Simulation summary

monoclinic zinc molybdenum oxide
functional: HSE06 hybrid DFT
calculated smallest direct gap: 3.78 eV
ρ: 5.67 g/cm3
energy above the convex hull of competing phases: 45 meV per atom
observed: band gap = 3.17 eV (powder, diffuse reflectance); ZnMoO4 (P-1): density = 4.34 g/cm³

S4N2 (tetrasulphur dinitride) (No. 102)
functional: evGW0 from r²SCAN
minimum direct band gap (evGW0): 3.41 eV

InY2 (No. 194)
functional: r2SCAN meta-GGA
surface energy γ of the lowest-energy face in its most stable termination: 0.94 J m-2
electron work function for the energetically most favorable surface orientation and termination: 3.39 eV

CuEr3In3Pd2 (No. 189)
functional: r2SCAN meta-GGA
bulk modulus K: 96 GPa

Bi5O2S5 (10-1) surface (No. 12)
functional: r2SCAN meta-GGA
surface energy γ: 0.2 J m-2

HN5Sc6 (No. 12)
functional: r2SCAN meta-GGA
formation energy from the elements: -1.9 eV per atom

calcite-type vanadium(III) borate (No. 167)
functional: HSE06 hybrid DFT
formation energy from the elements: -2.7 eV per atom

Pr3Sn (Pm-3m)
functional: r2SCAN meta-GGA
formation energy from the elements: -0.5 eV per atom

AlCdSSb (No. 160)
functional: r²SCAN+rVV10, without spin-orbit coupling, at 300 K
electron DOS mass: 0.17 m_0
hole density-of-states effective mass: 1.05 m_0

Se4SnZr (No. 44)
functional: HSE06 hybrid DFT
calculated smallest direct gap: 1.50 eV
calculated Eg (with SOC): 1.11 eV

In2O3 (indium sesquioxide) (No. 60)
functional: r²SCAN+rVV10
interband spacing to the next-higher band at the electron band edge: 3.94 eV
closest approach in energy of the top valence band to the next lower band around the VBM: 0.00 eV
smallest principal effective mass of holes: 4.16 m_0
hole effective mass in the heaviest direction: 5.69 m_0
splitting between the spin-up and spin-down valence band maxima: 0.00 eV
separation ΔE between the top valence band and the next lower band at the hole band edge: 0.05 eV

Mn4Ni15Sb (No. 123)
functional: r2SCAN meta-GGA
G: 95 GPa
Young modulus: 244 GPa

Hf6NO (01-12) surface (No. 148)
functional: r2SCAN meta-GGA
surface energy γ: 2.2 J m-2

Au2Se4SiSr (No. 23)
functional: r²SCAN+rVV10
net magnetization: 0.0 μB/atom

N2ScTi (No. 166), neutral N vacancy (V_N)
functional: r²SCAN with the RPA's correction
RPA-corrected nitrogen vacancy formation energy: 3.74 eV

Gd3TlO (Pm-3m)
functional: r²SCAN+rVV10
G: 49 GPa
Young modulus: 123 GPa

ScZr6N8 (Fm-3m), dilute Au solute
functional: r2SCAN meta-GGA
solution enthalpy ΔH_sol of gold: 2.02 eV
solution energy of Au at the solubility limit: 2.02 eV
V(cell with one Au solute) − V(pristine cell): 8.9 Å³

AsNa2S3 (No. 14)
functional: HSE06 hybrid DFT
formation energy from the elements: -0.7 eV per atom

Lu12Y11NbO26(O2)11 (P1), (1-11) surface
functional: r2SCAN meta-GGA
surface energy γ: 1.1 J m-2

AgIrSc2 (110) surface (No. 225)
functional: r²SCAN+rVV10
surface energy γ: 1.6 J m-2

Fe3CoB4 (Pm), (012) surface
functional: r2SCAN meta-GGA
surface energy γ: 2.1 J m-2

Pt2Se3Sn (No. 164)
functional: r²SCAN+rVV10
bulk modulus K: 72 GPa

TaPt2Cu (Pmmn)
functional: r2SCAN meta-GGA
average energy of a set of vacancies: 1.66 eV

La2WN3 (C2/m)
functional: r2SCAN meta-GGA
ρ: 8.91 g/cm3
energy above the convex hull of competing phases: 55 meV per atom
cohesive energy (E_coh): 6.33 eV per atom
density of states at the Fermi level: 0.43 per eV per atom